Simulation summary

PET-MAD-S 1.6 (machine-learned potential) run on double perovskite Ca2LaNbO6, uniaxial strain ∥ [001]: -0.5% finished: total energy per atom referenced to zero strain = 0.143 meV per atom, uniaxial stress σ (positive in tension) = -0.649 GPa
PBEsol+DMFT run on CrPt2 in I4/mmm finished: calculated energy band gap = 0.00 eV
DFT-LDA run on Pb3Nb2O8 in R-3m finished: m_e* = 1.69 m₀
WC run on Y2SnTe4 in P-1, P-1 configuration finished: calculated energy band gap = 0.68 eV
PET-OMat-S (machine-learned potential) run on La5RuSe4 in I4/m finished: volume = 28.5 Å³/atom
WC run on Ag5In2 in Cccm (remark: doubtful: it includes the strain energy of another functional's geometry) finished: formation energy = -0.03 eV atom⁻¹
rev-vdW-DF2 run on S in P3221 (remark: doubtful: it relaxed to a cell whose proportions differ from the given one's by over 8%) finished: volume = 23.7 Å³/atom; vs lab value: S (Fddd): volume 25.76 Å³/atom (298 K, diffraction)
MACE-MPA-0 (machine-learned potential) run on La2PdZnSb2O2 in P-4m2 finished: lowest ω_opt(Γ) (< 0 if imaginary) = 53.98 1/cm